Computed values

Crystal, Symmetry, System, Functional, Remark, Result, measured
Al2CuRu, P4/mmm, -, DFT (r2SCAN), without LO-TO splitting, top optical phonon 362 cm-1, -
ordered Hg0.25Zn0.75Te, P3m1, (11-20)-plane biaxial strain: +3%, DFT (PBE), -, "energy relative to the unstrained cell 12.86 meV/atom; mean in-plane stress, positive in tension 2.114 GPa", -
BaAgBi, P63/mmc, at 1.5 GPa, DFT (PBEsol), -, computed band gap 0.0 eV, -
GeO8Ti3, P2, fixed Sn3GeO8 cell, PBEsol+U, -, mean electron mass 1.33 m_e, -
ordered Si0.5Ge0.5, Amm2, (100)-plane biaxial strain: +2.4%, PET-MAD-S 1.6 (machine-learned potential), without LO-TO splitting, top optical phonon 439 cm-1, "Si0.5Ge0.5 (diamond-type random alloy, Fd-3m): highest zone-centre phonon = 490 cm⁻¹ (film, 300 K, Raman scattering)"
TiMoN, I-4m2, "+2% uniaxial strain along [001], other dimensions held", DFT (PBEsol), -, mean distance to the nearest neighbour 2.068 Å; shortest distance from Mo to its first shell of neighbours 2.061 Å; longest distance from Mo to its first shell of neighbours 2.102 Å, -
Ru4GeSi, P-6m2, at 6 GPa, DFT (PBE), -, density of states within about 0.2 eV of the Fermi level 1.276 states/eV per atom; spin polarisation near the Fermi level -21.90 %, -
MgIn2HfO6, P-3m1, +2.25% uniaxial strain along [11-20], r2SCAN+D3(BJ)-ATM, -, computed smallest direct gap 1.938 eV, -
C3Si2Ti, P3m1, -, DFT (r2SCAN), -, mean electron mass 0.94 m_e, -
C54 TiSi2, Fddd, +1% uniaxial strain along [001], DFT (LDA), -, density of states within about 0.2 eV of the Fermi level 0.370 states/eV per atom, -
Mo2TaW2, Cm, -, PET-MAD-S 1.6 (machine-learned potential), -, energy of formation -0.1 eV/atom, -
ordered Ge0.75Si0.25, P3m1, (0001)-plane biaxial strain: -1.5%, Tersoff (force field), -, "energy relative to the unstrained cell 5.896 meV/atom; mean in-plane stress, positive in tension -2.982 GPa", -
CNZr2, R-3m, "(0001) in-plane biaxial strain of +3%, no out-of-plane cell relaxation", PET-OMat-S (machine-learned potential), -, "energy relative to the unstrained cell 36.44 meV/atom; mean in-plane stress, positive in tension 14.62 GPa", -
Al2As6In5P, Imm2, -, DFT (PBEsol), -, volume 26 Å³/atom, -
Nb3Zn, Pmm2, -, DFT (PBE), -, lowest optical phonon at the zone centre (negative if imaginary) -114.3 cm⁻¹, -
ordered AgCl0.8Br0.2, C2/m, (001)-plane biaxial strain: +1.5%, DFT (PBEsol), -, longest distance from Br to its first shell of neighbours 2.831 Å; strain normal to the (001) plane -2.245 %, -
TiNbGe4, F222, at 5 GPa, DFT (r2SCAN), -, density of states within about 0.2 eV of the Fermi level 0.301 states/eV per atom, -
F6KRb2V, Fm-3m, -3.6% strain applied along the [111] axis, DFT (PBEsol), -, computed band gap 0.0 eV, -
AlIn2N4Y, Ama2, -, DFT (r2SCAN), -, energy relative to the I-4 order 12.31 meV/atom, -
alpha-lithium nitride, -, (0001)-plane biaxial strain: +2%, DFT (LDA), -, computed smallest direct gap 1.330 eV, -
Al2GaSb3, I-4m2, +0.5% strain applied along the [001] axis, DFT (PBEsol), -, lowest optical phonon at the zone centre (negative if imaginary) 53.16 cm⁻¹, -
ordered W0.5Mo0.5O3, -, "nanosheet, uniaxial strain of +1% parallel to the shortest primitive vector", PBEsol+U, doubtful, electron affinity 6.8 eV, -
N8Si3Zr3, R3, -, PET-OMAD-S (machine-learned potential), without LO-TO splitting, top optical phonon 887 cm-1, -
AsMn3P2Pd3, P-62m, -, DFT (PBE), -, net moment 1.2 μB/atom, -